When GeSb₂S₄ (R3m, No. 160) ([112̄0] axis strained uniaxially by +4.5%) is calculated with hybrid DFT (HSE06) (remark: doubtful: the gap is so narrow that the bands may be crossed or inverted), the theoretical smallest direct gap is 0.108 eV.

When MgZnO2 (P-4m2) (+2.4% biaxial strain in the (001) plane, other dimensions held) is calculated with DFT (PBE), the theoretical smallest direct gap is 1.784 eV. As measured, MgZnO2 (alloy, P63mc) has a band gap of 4.5 eV (film).

When ScPdSb (F-43m) (on the lattice of ScNiSb) is calculated with rSCAN, the theoretical smallest direct gap is 1.554 eV.

We ran GLLB-SC on ordered Si₀.₅Ge₀.₅ (R3̄m, No. 166) ([112̄0] axis strained uniaxially by -2%) and found that its theoretical smallest direct gap is 1.105 eV.

We ran DFT (r2SCAN) on Mg₆CdZnSe₈ (Cmmm, No. 65) and found that its theoretical smallest direct gap is 0.838 eV.

We ran PBEsol+U on CuAlAsCl (R3m, No. 160) ((0001) plane strained biaxially by -2.4%) and found that its theoretical smallest direct gap is 1.191 eV.

We ran DFT (r2SCAN) on RbSnBr₃ (Pm3̄m, No. 221) ((111) plane strained biaxially by +1%) and found that its theoretical smallest direct gap is 0.611 eV.

We ran DFT (PBEsol) on alpha-Ga₂O₃ (R3̄c, No. 167) and found that its theoretical smallest direct gap is 2.995 eV. As measured, it has a smallest direct gap of 5.3 eV (α (corundum)).